Calculations on Y3TiN4 (Pm-3m, cubic) with DFT (PBE) (remark: doubtful: the cell and its end members may not have kept one structure) yield a mixing energy relative to YN and TiN in the Fm-3m structure of 170.8 meV atom⁻¹.
With DFT (PBEsol), we obtain for anatase-type ZrO2 (remark: doubtful) a lattice thermal conductivity in the c direction at 300 K of 6.311 W/(m K). As measured, ZrO2 (phase not stated) has a thermal conductivity of 2 W/(m K) (ceramic, stabilised).
With DFT (PBEsol), we obtain for TiSb2 (I4/mcm, tetragonal) (+1.5% biaxial strain parallel to (001), zero out-of-plane strain) (remark: doubtful) an ab-plane electron-phonon resistivity at 300 K of 62.06 uOhm cm, a phonon-limited resistivity along the c axis at 300 K of 40.63 uOhm cm, an electron-phonon interaction constant lambda of 0.105 and a mean free path of electrons at 300 K of 15.85 nm.
Calculations on InI (Cmcm, orthorhombic) with DFT (r2SCAN) yield a calculated energy gap of 1.5 eV.
Calculations on TlBiTe2 (C2/m, monoclinic) with DFT (PBEsol) yield a θD from elastic constants of 163.2 K.
Calculations on K2Te (Fm-3m, cubic) with HSE06@PBE yield a calculated energy gap of 2.9 eV.
With r²SCAN+D3(BJ), we obtain for rocksalt SrO (Fm-3m, cubic) (at 12 GPa) a calculated lowest direct bandgap of 3.772 eV. When SrO (NaCl structure, Fm-3m) at ambient pressure is measured, the smallest direct gap is 5.79 eV (2 K, at X).
Calculations on zincblende ZnTe (at 4.5 GPa) with HSE06@PBE yield a calculated lowest direct bandgap of 2.633 eV. Experimentally, ZnTe (zinc blende, F-43m) at ambient pressure has a band gap of 2.25 eV.
Calculations on RbIn (Fd-3m) with PET-OMat-S (machine-learned potential) yield a ΔEf of 0.0 eV per atom.
With PET-OMAD-S (machine-learned potential), we obtain for 3C-GaP ((001) biaxial strain, ε = -1.5%) a volume of 20 Å³/atom. When unstrained GaP (F-43m) is measured, the volume is 20.24 Å³/atom (diffraction).
Calculations on GaScIn2N4 (R3m, rhombohedral) with DFT (PBEsol) yield a frequency of the lowest Γ-point optical mode (negative values denote imaginary frequencies) of 90.94 cm^-1, an isotropic average of the lattice thermal conductivity tensor at 300 K of 4.069 W/(m K), a κ_lat ⊥ c at 300 K of 4.596 W/(m K) and an average lattice thermal conductivity of the isotopically pure crystal at 300 K of 4.076 W/(m K).
With DFT (LDA), we obtain for ordered InSe0.5S0.5 (R3m, rhombohedral) a volume of 27 Å³/atom.
With PET-OMAD-S+D3(BJ) (machine-learned potential), we obtain for zincblende CdTe (F-43m, cubic) ((001) biaxial strain, ε = +0.5%) an E(ε) − E(0) of 0.177 meV atom⁻¹ and a mean biaxial stress (tension positive) of 0.174 GPa.
With DFT (PBEsol), we obtain for NaNCO (R3m, rhombohedral) (at 7.5 GPa) a direction-averaged hole mass mh (harmonic mean) of 1.898 m0, a C11 of 67.45 GPa, a C12 of 46.60 GPa, a C13 of 59.65 GPa and a C33 of 182.1 GPa.
Calculations on Zn2SiO4 (Fd-3m, cubic) with RPBE yield an electron band mass of 0.29 m0.
With DFT (PBEsol), we obtain for Ba (Im-3m, cubic) a DOS within ~0.4 eV of EF of 1.402 states/eV per atom, a Hill shear modulus of 6.32 GPa, a polycrystalline Young's modulus (Hill) of 15.44 GPa, a C11 of 12.74 GPa, a C12 of 7.50 GPa and a C44 of 11.23 GPa. Experiment gives it a shear modulus of 5 GPa, a Young's modulus of 12.7 GPa (293 K, low reliability), a C11 of 12.6 GPa (single crystal), a C12 of 8 GPa (single crystal) and a C44 of 9.5 GPa (300 K, inelastic neutron scattering).